DFT results

orthorhombic Ra₂SrF₆ in Immm was studied in DFT (r2SCAN), where its hole effective mass along the b axis equals 6.8 m_e, its hole effective mass along [100] equals 8.2 m_e and its mh* along c equals 28 m_e.
Within DFT (r2SCAN), monoclinic ordered Hf₀.₅Zr₀.₅NiSn in Pm is found to have a hole effective mass along the b axis of 0.80 m_e, a m*h (3° off [10−1]) of 0.82 m_e and a hole effective mass at 24° from the a* axis of 0.84 m_e.
Within r²SCAN+rVV10, tetragonal TlGaTe₂ in I4/mcm is found to have a hole effective mass mh* in the (001) plane of 0.33 m_e and a mh* along c of 3.6 m_e. In the lab, it shows a hole mass of 0.73 m_e (Hall effect analysis).
Within DFT (r2SCAN), monoclinic Na₂GeIr₂S₆ in C2/m is found to have a hole effective mass along the b axis of 2.0 m_e, a mh at 13° to [100] of 2.3 m_e and an effective mass of holes at 13° to the ab-plane normal of 3.8 m_e.
trigonal KMn₂SnBr₈ in P-3 was studied in r²SCAN+U+rVV10, where its hole effective mass mh* in the (001) plane equals 9.9 m_e and its mh* along c equals 3.1 m_e.
Within r²SCAN+U+rVV10, monoclinic Fe(H₂PO₄)₂·2H₂O in P2₁/c is found to have a hole effective mass along [100] of 32 m_e.
monoclinic Li₃LaSm₂Se₆ in C2/m was studied in DFT (r2SCAN), where its effective hole mass along the ab-plane normal equals 0.38 m_e, its hole effective mass along the b axis equals 2.0 m_e and its hole effective mass along [100] equals 2.0 m_e.
Within DFT (r2SCAN), rhombohedral LiAuF₂ in R-3m is found to have a hole effective mass mh* in the (001) plane of 0.52 m_e and a mh* along c of 3.1 m_e.
C20H26CoF8N4O10 in P-1 was studied in r²SCAN+rVV10, where its hole effective mass at 2 degrees from the crystallographic c direction equals 43 m_e.
Within DFT (r2SCAN), tetragonal Na₂PuF₈ in I4/mmm is found to have a hole effective mass mh* in the (001) plane of 22 m_e and a mh* along c of 32 m_e.
triclinic Ba₇Ag(BO₃)₆ in P-1 was studied in DFT (r2SCAN), where its m*h (3° off [101]) equals 1.7 m_e and its m*h (10° off [1−1−1]) equals 28 m_e.
triclinic C₁₀H₁₀N₂O₄ in P-1 was studied in r²SCAN+rVV10, where its m*h (14° off [1−10]) equals 8.0 m_e, its effective mass of holes at 14° to the ab-plane normal equals 16 m_e and its m*h (8° off [110]) equals 19 m_e.
Within r²SCAN+rVV10, rhombohedral NaLi₂BiBr₆ in R3 is found to have a hole effective mass mh* in the (001) plane of 2.0 m_e and a mh* along c of 2.3 m_e.
Within DFT (r2SCAN), triclinic Ca₂AgCuF₈ in P-1 is found to have a mh at 12° to [100] of 15 m_e and a hole effective mass at 14 degrees from the crystallographic c direction of 18 m_e.
orthorhombic KLaSi(CN₂)₄ in P2₁2₁2 was studied in DFT (r2SCAN), where its hole effective mass along the b axis equals 2.7 m_e, its hole effective mass along [100] equals 3.1 m_e and its mh* along c equals 22 m_e.
LaAlO3 in C2/c was studied in DFT (r2SCAN), where its mh* along c equals 1.9 m_e, its mh* normal to the bc plane equals 4.0 m_e and its hole effective mass along the b axis equals 14 m_e.
Within r²SCAN+U, triclinic MgV₂O₂F₆ in P1 is found to have a hole effective mass along [1−10] of 3.6 m_e.
Within DFT (r2SCAN), TmMoO4Cl in C2/m is found to have a mh* along c of 0.55 m_e.
Within r²SCAN+U, monoclinic MgCo₂V₂O₈ in Pm is found to have a m*h (5° off [101]) of 2.3 m_e, a m*h (5° off [10−1]) of 20 m_e and a hole effective mass along the b axis of 31 m_e.
Within DFT (r2SCAN), rhombohedral LaBO₃ in R3m is found to have a hole effective mass mh* in the (001) plane of 1.0 m_e and a mh* along c of 4.0 m_e.
potassium dawsonite (KAl(CO₃)(OH)₂) was studied in DFT (r2SCAN), where its hole effective mass along the b axis equals 3.6 m_e, its mh* along c equals 4.3 m_e and its hole effective mass along [100] equals 11 m_e.
Within r²SCAN+rVV10, CuP4Se3I in Cmce is found to have a hole effective mass along [100] of 0.75 m_e, a hole effective mass along the b axis of 2.0 m_e and a mh* along c of 2.2 m_e.
Within r²SCAN+rVV10, monoclinic C₂H₃CuN₄ in P2₁/c is found to have a mh* along c of 2.0 m_e and a hole effective mass along the b axis of 2.1 m_e.
Within DFT (r2SCAN), hexagonal La₃BeVS₇ in P6₃ is found to have a hole effective mass mh* in the (001) plane of 8.0 m_e and a mh* along c of 0.66 m_e.
trigonal TmY₂N₃ in P-3m1 was studied in DFT (r2SCAN), where its hole effective mass mh* in the (001) plane equals 0.50 m_e and its mh* along c equals 0.51 m_e.
Within r²SCAN+U, orthorhombic CaFe₃Si₂O₈(OH) in Pnma is found to have a hole effective mass along the b axis of 6.4 m_e.
Within DFT (r2SCAN), ilmenite-type NaMgCl₃ is found to have a hole effective mass mh* in the (001) plane of 6.3 m_e and a mh* along c of 6.0 m_e.
rhombohedral K₃MnSc₃Se₈ in R-3m was studied in r²SCAN+rVV10, where its hole effective mass mh* in the (001) plane equals 0.42 m_e and its mh* along c equals 7.2 m_e.
Within DFT (r2SCAN), triclinic Zr₂ON₂ in P1 is found to have a m*h (5° off [110]) of 0.90 m_e, a m*h (5° off [101]) of 1.5 m_e and a m*h (5° off [011]) of 8.1 m_e.
Within DFT (r2SCAN), monoclinic B₄PoO₈ in C2/c is found to have an effective mass of holes at 15° to the ab-plane normal of 1.7 m_e, a mh at 15° to [100] of 4.3 m_e and a hole effective mass along the b axis of 13 m_e.
Within r²SCAN+rVV10, orthorhombic Sr₃ThS₇ in Imm2 is found to have a hole effective mass along the b axis of 0.63 m_e, a hole effective mass along [100] of 1.3 m_e and a mh* along c of 24 m_e.
Within DFT (r2SCAN), triclinic YAgW₂O₈ in P-1 is found to have a m*h (25° off [10−1]) of 0.88 m_e, a m*h (18° off [1−10]) of 1.7 m_e and a m*h (10° off [111]) of 5.0 m_e.